First-principles data

When Zr2Sn3S4Se6 (P3m1) is calculated with r2SCAN+D3(BJ) (remark: doubtful), the cell parameter along the c axis is 30.40 angstrom.
When Mg₄Pd₃In (P4/mmm) is calculated with optB88-vdW, the D(E) averaged from about 0.2 eV below to about 0.2 eV above EF is 0.323 states/eV per atom.
When BaMg2LaCo (P4/mmm) is calculated with BEEF-vdW, the volume is 29.1 Å³ per atom.
We ran DFT (r2SCAN) on Be2Zn3S5 (R3m) (at 10 GPa) and found that its volume is 15.9 Å³ per atom.
When Mn₆GaGe (P4/mmm) (-1% equibiaxial strain in (100)) is calculated with hybrid DFT (HSE06) (remark: doubtful), the volume is 16.1 Å³ per atom.
We ran hybrid DFT (HSE06) on TaCo₃B₂ (P6/mmm) and found that its D(E) averaged from about 0.2 eV below to about 0.2 eV above EF is 0.299 states/eV per atom.
When TlInCl6 (C2) (-1.2% biaxial strain in the (001) plane) is calculated with r2SCAN+D3(BJ), the E_strain is 1.645 meV per atom and the mean in-plane stress (negative in compression) is -0.647 GPa.
When TiNiPt₂AlGa (Pmm2) (Pmm2 ordered phase, 0% dissimilar pairs) is calculated with DFT (r2SCAN), the E_f is -0.70 eV atom⁻¹.
When Ir₅CoAl₄ (P4/mmm) is calculated with PBEsol+DMFT, the max. long-lived d moment (PM state) is 1.830 μ_B and the instantaneous d-shell moment (maximum over sites) is 2.015 μ_B.
When CsIF6 (R-3m) is calculated with hybrid DFT (HSE06) (remark: doubtful), the reciprocal of the direction-averaged inverse hole effective mass is 4.796 m_0.
We ran DFT (r2SCAN) on AgAl₃ (P6₃/mmc) and found that its reflectivity R(λ = 589 nm) is 87.30 %, its index of refraction at 589 nm is 1.243, its optical extinction coefficient at a wavelength of 589 nm is 5.840, its index of refraction at 193 nm is 0.460 and its optical extinction coefficient at a wavelength of 193 nm is 1.665.
When InGaAl₈As₄P₆ (Pm) (+0.75% equibiaxial strain in (001)) is calculated with evGW@r2SCAN, the theoretical band gap is 2.15 eV.
We ran DFT-PBEsol on Cu2GaAlO4 (P-3m1) (+0.8% biaxial strain in the (0001) plane) and found that its volume is 10.5 Å³ per atom.
We ran DFT-PBEsol on NiCo (Pm-3m) and found that its D(E) averaged from about 0.2 eV below to about 0.2 eV above EF is 1.766 states/eV per atom, its average Fermi velocity is 2.069 10⁵ m/s, its spin polarization near EF is -85.04 % and its largest local magnetic moment (spin contribution) is 1.743 μ_B. In experiments on NiCo (alloy, Fm-3m), the ordered moment is 1.8 μB (for Co, neutron diffuse scattering).
We ran MACE-MPA-0 (machine-learned potential) on MgB₂GeO₆ (R-3) (+3% [1-100]/[0001] shear strain) and found that its E_strain is 1.781 meV per atom and its shearing stress is 2.097 GPa.
When C₁₆H₁₂N₂O₈PtS₄ (P-1) (pressurized to 2 GPa) is calculated with rVV10, the lowest optical-branch frequency at the BZ center (negative for an imaginary mode) is 65.45 cm⁻¹.
We ran DFT (r2SCAN) on Pd3Cu7 (C2/m) and found that its minimum first-shell coordination distance d_min of Cu is 2.547 angstrom and its maximum first-shell bond length around copper is 2.667 angstrom.
We ran rev-vdW-DF2 on ScIn₃Se₄Te₂ (Cm) and found that its volume is 29.4 Å³ per atom.
We ran r2SCANh on Y3LuS4Te2 (P-1) (P-1 order with 43% unlike pairs) (remark: doubtful: it includes the strain energy of another functional's geometry) and found that its energy difference ΔE with respect to the C2 ordered configuration is 0.637 meV per atom.
We ran PET-OMat-S (machine-learned potential) on Pb₂SnCd₂Se₅ (I4mm) and found that its lowest optical-branch frequency at the BZ center (negative for an imaginary mode) is -36.14 cm⁻¹.
When tetragonal SrZrO₃ is calculated with DFT-PBEsol, the E_f is -3.38 eV atom⁻¹. In the lab, SrZrO3 (Pnma) shows a formation enthalpy of -1767.3 kJ/mol (298 K).
When CuAlSe2 (Pmm2) is calculated with DFT-PBEsol, the volume is 21.3 Å³ per atom. In the lab, CuAlSe2 (I-42d) shows a volume of 21.54 Å³/atom (diffraction).
When Ba2InTe4 (P21/m) is calculated with DFT (r2SCAN), the E_f is -1.36 eV atom⁻¹.
We ran EAM (force field) on Ta₂MoCo₆Al₃ (P4/mmm) (remark: doubtful: it relaxed to a cell whose proportions differ from the given one's by over 8%) and found that its GH is 44.47 GPa, its Young's modulus (Voigt–Reuss–Hill average) is 119.9 GPa, its elastic stiffness c11 is 214.0 GPa, its elastic stiffness c12 is 58.91 GPa, its elastic stiffness c13 is 120.4 GPa and its elastic stiffness c33 is 154.2 GPa.